Computed values

## tetragonal Ir4Ho3Sr2Ge10 (P4/mbm, #127), face: (0 0 1)
r²SCAN results
weighted surface energy γ̄ (Wulff shape): 1.26 J/m^2
Wulff area ratio A_{hkl}/A_total for the dominant form: 38 %
Wulff shape flatness: 1.04
elongation of the equilibrium crystal shape: 1
sphericity of the Wulff shape: 0.97
energy of formation of a 5 nm nanocrystal: -0.581 eV/atom

## hexagonal BiPtLi (0001) surface (P63/mmc, #194)
r²SCAN+rVV10 results
surface energy σ: 0.66 J/m^2

## Cu12SnSi5O18 (P1)
B3LYP results
magnetic moment per atom: 0.00 μB per atom

## triclinic PtMg5Ca18O24 (P1, #1)
PBE0 results
E_f: -2.80 eV/atom

## cubic CdTe2 (Pa-3, #205), start: r²SCAN
GW (G0W0@r²SCAN) results
calculated E_gap: 1.12 eV
experiment: CdTe2 (Pa-3): band gap 1.08 eV (film, indirect gap)

## triclinic Sc8CaSiS10 (P1, #1)
r²SCAN results
volume: 20.4 Å³ per atom

## tetragonal InCaTe2 (114) surface (P4/mmm, #123)
r²SCAN+rVV10 results
surface energy σ: 0.48 J/m^2

## rhombohedral AlNiO2 (R-3m, #166)
LDA results
volume: 9.2 Å³ per atom